DFT results

At the PBE level, NaLaZr<sub>2</sub>O<sub>6</sub> [#121] (+3% isotropic strain within the (001) plane) shows a hole mass (harmonic mean over directions) of 1.401 m_e, an energy relative to the unstrained cell of 18.99 meV/atom and a mean in-plane stress, positive in tension of 7.287 GPa.

According to PBEsol, dipotassium fluorophosphate [#62] has a calculated smallest direct gap of 4.574 eV.

According to PET-MAD-S 1.6+D3(BJ) (machine-learned potential), monoclinic KO<sub>3</sub>Cl (+2.25% [100]/[010] shear strain) has an energy relative to the unstrained cell of 0.497 meV/atom and a shear stress of 0.436 GPa.

At the LDA level, SnSi<sub>3</sub> [#160] (lattice parameters set to GeSi<sub>3</sub> values) shows a density of states within about 0.2 eV of the Fermi level of 0.058 states/eV per atom.

According to HSE06@PBE, hexagonal lanthanum(III) oxide ((0001) biaxial strain, ε<sub>∥</sub> = +1.6%, ε<sub>⊥</sub> = 0) has a calculated smallest direct gap of 5.875 eV. In experiments on La2O3 (C-form, Ia-3), the optical gap is 5.6 eV (film, onset of strong absorption, UV absorption edge).

At the GFN1-xTB (tight binding) level, NbMoS4 [P-6m2] (+4.5% biaxial strain in the (0001) plane) shows a volume of 18.4 Å³ per atom.

At the PET-OMAD-S (machine-learned potential) level, In<sub>2</sub>NP [#160] ((0001) biaxial strain, ε<sub>∥</sub> = +2%, ε<sub>⊥</sub> = 0) shows an energy relative to the unstrained cell of 9.074 meV/atom and a mean in-plane stress, positive in tension of 3.452 GPa.

At the PET-MAD-S 1.6+D3(BJ) (machine-learned potential) level, wurtzite gallium mononitride (-1% [0001] uniaxial strain) shows a volume of 11.2 Å³ per atom. Measurements on unstrained GaN (P63mc) find a volume of 11.52 Å³/atom (diffraction).

According to rev-vdW-DF2, Ni<sub>2</sub>PAsSe<sub>6</sub> [#8] (-3.6% isotropic strain within the (001) plane) has a longest distance from P to its first shell of neighbours of 2.518 Å and a strain normal to the (001) plane of 2.572 %.

At the optB86b-vdW level, YMn3Nb3Ge6 [P6mm] (-1.6% biaxial strain in the (0001) plane) shows a density of states within about 0.4 eV of the Fermi level of 0.510 states/eV per atom, a spin polarisation near the Fermi level of 14.46 % and a largest spin moment on one atom of 2.003 μB.

According to SevenNet-0 (machine-learned potential), LiAlHf<sub>2</sub>O<sub>6</sub> [#25] has an energy of formation of -2.93 eV per atom.

At the SevenNet-l3i5 (machine-learned potential) level, Pb<sub>3</sub>HfTi<sub>2</sub>S<sub>9</sub> [#65] shows an energy of formation of -0.88 eV per atom.

At the PET-MAD-S 1.6 (machine-learned potential) level, HfWSe<sub>5</sub> [#107] shows a volume of 39.6 Å³ per atom.

According to revPBE, epsilon-dititanium nitride has a calculated band gap of 0.00 eV.

According to MACE-MPA-0 (machine-learned potential), In<sub>2</sub>TeS [#69] (+3.6% [100]/[010] shear strain) has an energy relative to the unstrained cell of 0.299 meV/atom and a shear stress of 0.131 GPa.

At the vdW-DF-C09 level, CuIn [#74] shows a density of states within about 0.2 eV of the Fermi level of 0.290 states/eV per atom and a mean Fermi velocity of 10.83 10⁵ m/s.

According to MACE-MPA-0 (machine-learned potential), MoPtSi [#216] has a longitudinal speed of sound in a polycrystal of 4.766 km/s, a transverse speed of sound in a polycrystal of 1.331 km/s and an elastic Debye temperature of 176.1 K.

At the rVV10 level, Cd<sub>2</sub>FeClBr<sub>5</sub> [#156] shows a volume of 27.2 Å³ per atom.

At the EAM (force field) level, TiW [#65] (-3% [010] uniaxial strain) (remark: without LO-TO splitting) shows a top optical phonon of 285 cm⁻¹.

According to HSE03, zirconium titanate [#65] has a calculated smallest direct gap of 3.490 eV. Experimentally, ZrTiO4 (alloy, Pbcn) has a band gap of 3.65 eV (diffuse reflectance at room temperature).

At the PET-OMat-S (machine-learned potential) level, AuNi<sub>3</sub>Sn<sub>4</sub> [#51] shows a volume of 18.9 Å³ per atom.

At the r2SCAN level, CdMnSSe [Cm] (+2.4% shear strain between [010] and [001]) shows a largest spin moment on one atom of 4.303 μB.

According to PBE, SnGe2SiO8 [Pmmm] has a mean electron mass of 0.22 electron masses.

At the PBE level, Hf<sub>3</sub>ZrN<sub>4</sub> [#139] shows a lattice constant a of 4.557 Å, a lattice constant c of 9.107 Å, a density of 11.99 g/cm³, a mean distance to the nearest neighbour of 2.264 Å, a shortest distance from N to its first shell of neighbours of 2.243 Å and a longest distance from N to its first shell of neighbours of 2.311 Å.